First-principles data

With r²SCAN, we obtain for orthorhombic ZnMg₂O₃ (Cmcm) an energy of formation of -2.55 eV per atom.
Calculations on tetragonal ordered Cd₀.₂₅Mg₀.₇₅O (P4̄m2) with optB88-vdW yield a lowest optical phonon at the zone centre (negative if imaginary) of 88.53 cm⁻¹.
With DFT-LDA, we obtain for W2Al (I4/mcm) a volume of 14.8 Å³ per atom.
With MEAM (force field), we obtain for cubic V (Im3̄m) (+1.5% uniaxial strain along [111], other dimensions held) an energy relative to the unstrained cell of 2.077 meV/atom and a uniaxial stress, positive in tension of 3.145 GPa.
Measurements on SnPd (Pnma) find a volume of 18.74 Å³/atom (diffraction). Calculations on cubic SnPd (P2₁3) with TM yield a volume of 18.3 Å³ per atom.
Calculations on rhombohedral SrBa₂H₃O₃Br₃ (R3) with DFT-LDA yield a hole mass (harmonic mean over directions) of 1.212 m_e and an energy of mixing from SrHOBr and BaHOBr in the P3m1 structure of -1.986 meV/atom.
With WC, we obtain for Ga4Te3SSe2 (Cm) a hole mass (harmonic mean over directions) of 0.246 m_e.
With r²SCAN, we obtain for trigonal LiCsGeF₆ (P312) (-1.5% biaxial strain in the (0001) plane) an energy relative to the unstrained cell of 1.306 meV/atom and a mean in-plane stress, positive in tension of -0.860 GPa.